First-principles data

At the r²SCAN level, ScY3S4 in Cmmm, #65 (remark: metallic, and in good metals electrons carry most of the heat) shows a Pugh's ratio B/G of 2.01, a longitudinal speed of sound of 6.10 km/s, a transverse speed of sound of 3.33 km/s, an average elastic wave velocity vm of 3.72 km/s, a characteristic Debye temperature Θ of 406 K and an amorphous limit of the lattice thermal conductivity of 0.96 W/(m K).

At the r²SCAN+rVV10 level, AgCs2SbCl6 double perovskite shows a Pugh's ratio B/G of 2.59, a longitudinal speed of sound of 3.53 km/s, a transverse speed of sound of 1.78 km/s, an average elastic wave velocity vm of 2.00 km/s, a characteristic Debye temperature Θ of 191 K and an amorphous limit of the lattice thermal conductivity of 0.41 W/(m K).

According to r²SCAN+rVV10, La4GeBiTe2 in P2/m, #10 (remark: metallic, and in good metals electrons carry most of the heat) has a Pugh's ratio B/G of 1.77, a longitudinal speed of sound of 3.88 km/s, a transverse speed of sound of 2.21 km/s, an average elastic wave velocity vm of 2.45 km/s, a characteristic Debye temperature Θ of 226 K and an amorphous limit of the lattice thermal conductivity of 0.44 W/(m K).

At the r²SCAN level, MnGeO in Pmn2_1, #31 (remark: metallic, and in good metals electrons carry most of the heat) shows a Pugh's ratio B/G of 1.82, a longitudinal speed of sound of 5.25 km/s, a transverse speed of sound of 2.96 km/s, an average elastic wave velocity vm of 3.29 km/s, a characteristic Debye temperature Θ of 410 K and an amorphous limit of the lattice thermal conductivity of 1.1 W/(m K).

At the r²SCAN level, In2CaGe in P4/mmm, #123 (remark: metallic, and in good metals electrons carry most of the heat) shows a Pugh's ratio B/G of 2.13, a longitudinal speed of sound of 3.68 km/s, a transverse speed of sound of 1.98 km/s, an average elastic wave velocity vm of 2.21 km/s, a characteristic Debye temperature Θ of 228 K and an amorphous limit of the lattice thermal conductivity of 0.51 W/(m K).

At the r²SCAN level, Al5PtZr in P4/mmm, #123 (remark: metallic, and in good metals electrons carry most of the heat) shows a Pugh's ratio B/G of 1.80, a longitudinal speed of sound of 6.06 km/s, a transverse speed of sound of 3.42 km/s, an average elastic wave velocity vm of 3.81 km/s, a characteristic Debye temperature Θ of 439 K and an amorphous limit of the lattice thermal conductivity of 1.1 W/(m K).

According to r²SCAN+rVV10, C10H10N2O8S2Zn in P-1, #2 has a Pugh's ratio B/G of 2.21, a longitudinal speed of sound of 4.14 km/s, a transverse speed of sound of 2.20 km/s, an average elastic wave velocity vm of 2.45 km/s, a characteristic Debye temperature Θ of 339 K and an amorphous limit of the lattice thermal conductivity of 1.0 W/(m K).

At the r²SCAN level, Sn4Rh3 in C2/m, #12 (remark: metallic, and in good metals electrons carry most of the heat) shows a Pugh's ratio B/G of 2.91, a longitudinal speed of sound of 4.35 km/s, a transverse speed of sound of 2.11 km/s, an average elastic wave velocity vm of 2.37 km/s, a characteristic Debye temperature Θ of 260 K and an amorphous limit of the lattice thermal conductivity of 0.65 W/(m K).

According to r²SCAN, anatase-type SnO2 in I41/amd has a Pugh's ratio B/G of 3.00, a longitudinal speed of sound of 6.24 km/s, a transverse speed of sound of 3.00 km/s, an average elastic wave velocity vm of 3.37 km/s, a characteristic Debye temperature Θ of 421 K and an amorphous limit of the lattice thermal conductivity of 1.2 W/(m K). Experiment gives SnO2 (P42/mnm) a transverse speed of sound of 3.75 km/s (polycrystal, ultrasonic), a mean speed of sound of 4.252 km/s (single crystal, Voigt-Reuss-Hill average of ultrasonic elastic constants) and a Debye temperature of 555 K (single crystal, from elastic constants, from ultrasonic elastic constants). Experiment gives SnO2 (cassiterite, P42/mnm) a longitudinal speed of sound of 6.95 km/s (mean value for mineral).

According to r²SCAN, FeNiIr2 in I-4m2 (remark: metallic, and in good metals electrons carry most of the heat) has a Pugh's ratio B/G of 2.23, a longitudinal speed of sound of 5.19 km/s, a transverse speed of sound of 2.75 km/s, an average elastic wave velocity vm of 3.07 km/s, a characteristic Debye temperature Θ of 390 K and an amorphous limit of the lattice thermal conductivity of 1.1 W/(m K).

At the r²SCAN level, MnFeGa in P63/mmc (remark: metallic, and in good metals electrons carry most of the heat) shows a Pugh's ratio B/G of 1.84, a longitudinal speed of sound of 5.81 km/s, a transverse speed of sound of 3.26 km/s, an average elastic wave velocity vm of 3.63 km/s, a characteristic Debye temperature Θ of 456 K and an amorphous limit of the lattice thermal conductivity of 1.2 W/(m K).

According to r²SCAN, NiCoGe4 in R-3m, #166 (remark: metallic, and in good metals electrons carry most of the heat) has a Pugh's ratio B/G of 2.81, a longitudinal speed of sound of 5.03 km/s, a transverse speed of sound of 2.47 km/s, an average elastic wave velocity vm of 2.77 km/s, a characteristic Debye temperature Θ of 336 K and an amorphous limit of the lattice thermal conductivity of 0.92 W/(m K).

At the r²SCAN level, Au2Ag in Cmcm, #63 (remark: metallic, and in good metals electrons carry most of the heat) shows a Pugh's ratio B/G of 5.27, a longitudinal speed of sound of 3.26 km/s, a transverse speed of sound of 1.27 km/s, an average elastic wave velocity vm of 1.44 km/s, a characteristic Debye temperature Θ of 165 K and an amorphous limit of the lattice thermal conductivity of 0.48 W/(m K).

According to r²SCAN, Cu13Ge2 in P-1, #2 (remark: metallic, and in good metals electrons carry most of the heat) has a Pugh's ratio B/G of 3.30, a longitudinal speed of sound of 4.85 km/s, a transverse speed of sound of 2.25 km/s, an average elastic wave velocity vm of 2.54 km/s, a characteristic Debye temperature Θ of 330 K and an amorphous limit of the lattice thermal conductivity of 0.99 W/(m K).

At the r²SCAN level, ZrZnMgO4 in Imma, #74 shows a Pugh's ratio B/G of 2.05, a longitudinal speed of sound of 7.14 km/s, a transverse speed of sound of 3.88 km/s, an average elastic wave velocity vm of 4.33 km/s, a characteristic Debye temperature Θ of 567 K and an amorphous limit of the lattice thermal conductivity of 1.6 W/(m K).

According to r²SCAN, Al4GaCu3La2 in P-4m2, #115 (remark: metallic, and in good metals electrons carry most of the heat) has a Pugh's ratio B/G of 1.80, a longitudinal speed of sound of 5.21 km/s, a transverse speed of sound of 2.94 km/s, an average elastic wave velocity vm of 3.27 km/s, a characteristic Debye temperature Θ of 365 K and an amorphous limit of the lattice thermal conductivity of 0.87 W/(m K).

According to r²SCAN, Ga2Pt2MgSr in P-3m1, #164 (remark: metallic, and in good metals electrons carry most of the heat) has a Pugh's ratio B/G of 2.36, a longitudinal speed of sound of 3.85 km/s, a transverse speed of sound of 2.01 km/s, an average elastic wave velocity vm of 2.24 km/s, a characteristic Debye temperature Θ of 245 K and an amorphous limit of the lattice thermal conductivity of 0.59 W/(m K).

According to r²SCAN, FeCr3Ta2 in R-3m, #166 (remark: metallic, and in good metals electrons carry most of the heat) has a Pugh's ratio B/G of 2.61, a longitudinal speed of sound of 5.48 km/s, a transverse speed of sound of 2.76 km/s, an average elastic wave velocity vm of 3.09 km/s, a characteristic Debye temperature Θ of 386 K and an amorphous limit of the lattice thermal conductivity of 1.1 W/(m K).

At the r²SCAN level, Ta5HfB4 in P4/m, #83 (remark: metallic, and in good metals electrons carry most of the heat) shows a Pugh's ratio B/G of 1.37, a longitudinal speed of sound of 5.81 km/s, a transverse speed of sound of 3.53 km/s, an average elastic wave velocity vm of 3.90 km/s, a characteristic Debye temperature Θ of 497 K and an amorphous limit of the lattice thermal conductivity of 1.3 W/(m K).

At the r²SCAN level, TiScSb in I4/mmm, #139 (remark: metallic, and in good metals electrons carry most of the heat) shows a Pugh's ratio B/G of 1.72, a longitudinal speed of sound of 5.21 km/s, a transverse speed of sound of 2.98 km/s, an average elastic wave velocity vm of 3.31 km/s, a characteristic Debye temperature Θ of 356 K and an amorphous limit of the lattice thermal conductivity of 0.81 W/(m K).

At the r²SCAN level, Zn3PdNi2Zr3 in P-62m, #189 (remark: metallic, and in good metals electrons carry most of the heat) shows a Pugh's ratio B/G of 2.84, a longitudinal speed of sound of 5.12 km/s, a transverse speed of sound of 2.51 km/s, an average elastic wave velocity vm of 2.82 km/s, a characteristic Debye temperature Θ of 333 K and an amorphous limit of the lattice thermal conductivity of 0.89 W/(m K).

According to r²SCAN+rVV10, PdPt2Te6 in P-31m (remark: metallic, and in good metals electrons carry most of the heat) has a Pugh's ratio B/G of 1.76, a longitudinal speed of sound of 3.31 km/s, a transverse speed of sound of 1.88 km/s, an average elastic wave velocity vm of 2.09 km/s, a characteristic Debye temperature Θ of 214 K and an amorphous limit of the lattice thermal conductivity of 0.46 W/(m K).

At the r²SCAN+rVV10 level, BiLa6Se5 in C2/m, #12 (remark: metallic, and in good metals electrons carry most of the heat) shows a Pugh's ratio B/G of 1.98, a longitudinal speed of sound of 4.18 km/s, a transverse speed of sound of 2.30 km/s, an average elastic wave velocity vm of 2.56 km/s, a characteristic Debye temperature Θ of 247 K and an amorphous limit of the lattice thermal conductivity of 0.51 W/(m K).

According to r²SCAN+rVV10, La2Te2S in Cmc2_1, #36 has a Pugh's ratio B/G of 2.42, a longitudinal speed of sound of 3.74 km/s, a transverse speed of sound of 1.93 km/s, an average elastic wave velocity vm of 2.16 km/s, a characteristic Debye temperature Θ of 200 K and an amorphous limit of the lattice thermal conductivity of 0.41 W/(m K).